formula & symmetry & system & measured & functional & ab-plane electron-phonon resistivity at room temperature [μΩ cm] & phonon-limited resistivity along the c axis at room temperature [μΩ cm] & dimensionless electron–phonon coupling λ_el-ph & electronic mean free path at room temperature [nm] \\
\hline
SrYAg2 & P4/mmm & same cell size and shape as SrCaAg2 & - & DFT (r2SCAN) & 21.50 & 25.22 & 0.440 & 5.963 \\
HfAlB4 & P6/mmm & 2 + 2 superlattice & - & DFT (r2SCAN) & 10.64 & 16.53 & 0.381 & 15.23 \\
HfCuGa2 & P4/mmm & - & - & DFT (r2SCAN) & 15.77 & 12.03 & 0.328 & 11.05 \\
CaAu5Zn & I-4m2 & same cell size and shape as SrAu5Zn & - & DFT (PBEsol) & 19.69 & 26.50 & 0.442 & 7.730 \\
1T-nickel ditelluride & - & - & - & DFT (PBEsol) & 17.74 & 18.90 & 0.453 & 7.476 \\
Hf2GaC & R-3m & same cell size and shape as Ti2GaC & - & DFT (PBEsol) & 10.83 & 22.63 & 0.293 & 11.02 \\
IrAl & P3m1 & - & - & DFT (PBEsol) & 17.82 & 42.78 & 0.520 & 4.794 \\
Zr2AgAl & P4/mmm & - & - & DFT (r2SCAN) & 29.00 & 56.99 & 0.601 & 4.211 \\
Sr2CuAl & R3m & - & - & DFT (r2SCAN) & 38.59 & 61.75 & 0.403 & 5.465 \\
NbIr3 & P63/mmc & - & - & DFT (r2SCAN) & 9.903 & 7.088 & 0.229 & 17.69 \\
IrAl3 & P-3m1 & - & - & DFT (r2SCAN) & 10.43 & 11.96 & 0.445 & 10.76 \\
TaV & P4/nmm & (2,2) superlattice & Ta0.5V0.5 (alloy, Im-3m): electron–phonon coupling constant = 0.558 (by McMillan's formula, McMillan formula) & DFT (PBEsol) & 26.97 & 30.52 & 1.281 & 1.809 \\
Au (gold) & Fm-3m & +3% biaxial (111) strain at constant perpendicular cell length & unstrained Au (Fm-3m): resistivity = 2.19 μΩ cm (annealed), electron–phonon coupling constant = 0.13 (femtosecond pump-probe reflectivity); unstrained Au (fcc, Fm-3m): resistivity = 2.2 μΩ cm (300 K) & DFT (PBEsol) & 3.652 & 3.367 & 0.236 & 25.41 \\
Mo2Si & I4/mmm & - & - & DFT (r2SCAN) & 38.83 & 38.26 & 0.919 & 2.881 \\
HfRu4Zn2Ge & P4/mmm & - & - & DFT (r2SCAN) & 20.62 & 26.46 & 0.400 & 4.186 \\
NbAu3 & P63/mmc & same cell size and shape as NbPd3 & - & DFT (r2SCAN) & 111.7 & 123.6 & 1.169 & 2.116 \\
BaCaAu2Ag2 & P-3m1 & - & - & DFT (r2SCAN) & 12.34 & 44.06 & 0.253 & 13.78 \\
BaPtAl2 & R-3m & - & - & DFT (r2SCAN) & 30.52 & 198.1 & 0.913 & 3.804 \\
Sr2RuAgN & P4/mmm & - & - & DFT (r2SCAN) & 37.10 & 3.979 & 0.169 & 16.94 \\
Hf4C2AsSe & P-6m2 & - & - & DFT (r2SCAN) & 21.26 & 55.86 & 0.362 & 7.327 \\
MgTaAu2 & P4/mmm & on the lattice of MgTaIr2 & - & DFT (PBEsol) & 11.21 & 18.74 & 0.496 & 7.351 \\
Ti2Ru & P4/mmm & - & - & DFT (r2SCAN) & 38.16 & 75.16 & 0.858 & 3.705 \\
Hf2Co & I4/mcm & - & - & DFT (r2SCAN) & 78.45 & 94.72 & 0.977 & 2.010 \\
Zr2Cu2GeSiSb2 & P-4m2 & same cell size and shape as Zr2Cu2GeSiAs2 & - & DFT (r2SCAN) & 15.79 & 44.79 & 0.200 & 15.90 \\
ZrVB4 & P6/mmm & 2 + 2 superlattice & - & DFT (PBEsol) & 9.943 & 21.11 & 0.264 & 13.30 \\
HfNb5N6 & P-6m2 & - & - & DFT (r2SCAN) & 27.12 & 46.57 & 0.241 & 10.59 \\
SrCa2Cd & P4mm & - & - & DFT (r2SCAN) & 20.82 & 16.86 & 0.241 & 10.44 \\
Ti2AlN MAX phase & - & - & resistivity = 34.3 μΩ cm (211 MAX phase, 300 K, sample b, residual resistivity ratio 2.8), resistivity = 25 μΩ cm (MAX phase, 300 K, residual resistivity ratio 8.5) & DFT (r2SCAN) & 16.12 & 24.23 & 0.280 & 8.159 \\
SrPtAl & P-62m & on the lattice of CaPtAl & - & DFT (PBEsol) & 44.09 & 50.07 & 0.492 & 6.001 \\
Hf3TiCN3 & P4/mmm & on the lattice of Hf3ZrCN3 & - & DFT (PBEsol) & 17.70 & 35.87 & 0.732 & 4.444 \\
ordered Ti0.5Hf0.5Ga3 & P4/mmm & same cell size and shape as ScHfGa6 & - & DFT (r2SCAN) & 24.10 & 23.48 & 0.957 & 4.162 \\
PdB3 & P-6m2 & - & - & DFT (r2SCAN) & 38.58 & 9.327 & 0.801 & 5.182 \\